cubic SnOsTaLi (F$\bar{4}$3m); LDA; volume: 15.2 Å3/atom
monoclinic Pd$_4$Hf$_3$Lu (Cm); PBEsol; volume: 18.6 Å3/atom
cubic NiTaSi (F$\bar{4}$3m), at 20 GPa; MACE-MPA-0 (machine-learned potential); volume: 13.9 Å3/atom
tetragonal Cu$_3$Nb (P4/mmm); PET-OMAD-S (machine-learned potential); volume: 13.0 Å3/atom
orthorhombic Cd$_4$S$_3$Se (Amm2); PET-OMAD-S+D3(BJ) (machine-learned potential); volume: 24.8 Å3/atom
orthorhombic C$_2$Si$_3$ (Imm2); PET-OMAD-S (machine-learned potential); volume: 12.0 Å3/atom
trigonal BeS (P$\bar{3}$m1); rev-vdW-DF2; volume: 15.7 Å3/atom
monoclinic In$_2$Ag$_3$Ni (P2/m); r2SCAN+rVV10; volume: 17.2 Å3/atom
orthorhombic Mo$_4$TaNb (Cmmm); r2SCAN+SOC; volume: 16.3 Å3/atom
triclinic ZnGeO$_3$ (P$\bar{1}$); r²SCAN; volume: 13.6 Å3/atom
tetragonal Ir$_2$GdSi$_2$ (I4/mmm), -1% (001) biaxial strain; PET-OMat-S (machine-learned potential); volume: 16.6 Å3/atom
cubic AlSrNaH$_6$ (F$\bar{4}$3m); PBEsol; volume: 10.8 Å3/atom
tetragonal GaIn$_2$P$_3$ (I$\bar{4}$m2), -2.25% (001) biaxial strain; PBEsol; volume: 23.0 Å3/atom
tetragonal RhMoZrHf (P4mm); mBEEF; volume: 17.5 Å3/atom
orthorhombic NaKCs$_2$OI$_2$ (Immm); r²SCAN; volume: 38.1 Å3/atom
alpha-PbO2-type SnO$_2$ (Pbcn), +1.6% (001) biaxial strain; CHGNet 0.3.0 (machine-learned potential); volume: 12.6 Å3/atom [measured: unstrained SnO2 (P42/mnm): volume = 11.97 Å³/atom (diffraction)]
tetragonal AgTi (P4/mmm); HSE06; volume: 17.0 Å3/atom [measured: volume = 17.17 Å³/atom (diffraction)]
tetragonal SnAgZr (I4mm); LDA; volume: 19.7 Å3/atom
MnCo (P4/mmm); SOGGA; volume: 10.0 Å3/atom
Ba2SeTe (P4/mmm); HSE06; volume: 40.3 Å3/atom
rhombohedral BaSbO$_3$ (R$\bar{3}$); MACE-MPA-0 (machine-learned potential); volume: 16.0 Å3/atom
rhombohedral Zn$_4$Hg$_2$S$_5$Se (R3m); r2SCAN+rVV10; volume: 21.8 Å3/atom
monoclinic Si$_3$Ge (C2/m); HSE06; volume: 20.7 Å3/atom
tetragonal GaInNa$_2$S$_4$ (I$\bar{4}$2m); LDA; volume: 23.6 Å3/atom